Computed values

- PbS (lead(II) sulfide), (001)-oriented slab, ~12 Å thick, outermost Pb replaced by Hg: rVV10 density of states within about 0.2 eV of the Fermi energy 0.465 states/eV per atom
- KFeSe2 (C2/c), Ni_Fe defect, 1 out of 8: r²SCAN total spin moment per cell 2 μ_B, maximum site-projected spin moment 3.331 μ_B
- Mo2S2SeTe, Fe_Mo defect (next to 3 S, 2 Se and 1 Te) in a sheet, 12.5% Fe doping: PBEsol total spin moment per cell 2 μ_B, maximum site-projected spin moment 1.183 μ_B
- CsHgSbSe2S (Cmc2_1): PET-OMat-S (machine-learned potential) heat of formation -0.5 eV per atom
- Zr3Si3N8 (R3): HSE06@PBE calculated largest energy gap near the Fermi level 3.868 eV, calculated gap between the highest occupied and lowest unoccupied levels 3.868 eV
- GeSi11 (P-4m2), Al_Si defect (site 3 of 6), 9.09% Al doping: PBE calculated gap between the highest occupied and lowest unoccupied levels 0.000 eV
- L10 MnGa (P4/mmm), (101) surface, 6.5 Å film: PBEsol net magnetic moment μ 1.4 μB per atom
- MgLa6In (Cm), (010) surface, 5.6 Å film: PBE average nearest-neighbour interatomic distance 3.404 Å, slab thickness between the outermost nuclei 3.728 Å, shortest interatomic contact 3.328 Å
- Mo (Im-3m): LDA density of states within about 0.4 eV of the Fermi energy 0.661 states/eV per atom
- TaWMoP3 (P3m1), neutral Ta_Mo defect, 24-atom supercell, elemental reference states: PBE (remark: doubtful: it includes the strain energy of another functional's geometry) formation energy E_f -0.8 eV
- MgAgN(010) (Pnma), 5.4 Å thick layer: vdW-DF-C09 (remark: doubtful) work function 4.2 eV
- Ta3AlC2 MAX phase: revPBE density of states within about 0.4 eV of the Fermi energy 0.202 states/eV per atom
- ZrMoS3Te (P3m1), substitutional vanadium on the Zr site, 1 out of 4: PBE+D3(BJ) density of states within about 0.4 eV of the Fermi energy 0.379 states/eV per atom, spin polarization near the Fermi level 8.66 %, total spin moment per cell 2.615 μ_B, maximum site-projected spin moment 1.554 μ_B
- D022 NbPd3(100), 7.8 Å thick layer: PBEsol density of states within about 0.2 eV of the Fermi energy 0.913 states/eV per atom
- Hg3AsSe4I (P6_3mc), Sb_Se defect (next to 1 As and 2 Hg), 1 out of 16: PBE+D3(BJ) (remark: doubtful) total spin moment per cell 0.107 μ_B, maximum site-projected spin moment 0.017 μ_B
- In4AlGaSe6, two-dimensional crystal: PBEsol (remark: doubtful) E_vac − E_VBM 6.0 eV
- monteponite (cadmium oxide): LDA calculated band gap 0.0 eV; vs measured: optical gap 2.1 eV (mostly optical values, may exceed electronic gap)
- CaBiS2F (P4/nmm), two-dimensional crystal, 1L: r2SCAN+D3(BJ)-ATM harmonic average of the effective mass of holes over crystal directions 0.089 m0
- BaLa2Cl8(100) (C2/m), 8.4 Å thick layer: PBEsol γ_surf 0.2 J m-2
- AlN (aluminum nitride): PBEsol average volume per atom 11 Å^3/atom; vs measured: volume 10.43 Å³/atom (diffraction)
- antimonselite (antimony triselenide), two-dimensional crystal, 2 monolayers: TPSS calculated band gap 0.9 eV; vs measured: bulk Sb2Se3 (Pnma): band gap 1.16 eV (indirect, optical absorption threshold)
- β-indium monoselenide, two-dimensional crystal, 1L: rVV10 calculated band gap 1.3 eV; vs measured: InSe (P63/mmc): band gap 1.34 eV (as the energy of the lowest free exciton, at 17 K, by optical absorption, on a single crystal)
- CaHg (Cmmm), neutral Ca_Hg defect, Hg-rich chemical potentials, 32 atoms per supercell, biaxial ε_∥ = +1% in (110): PBEsol formation energy E_f 2.6 eV
- ZnO (zinc oxide): PBEsol (remark: doubtful: it includes the strain energy of another functional's geometry) heat of formation -1.5 eV per atom; vs measured: formation enthalpy -348.28 kJ/mol (298.15 K)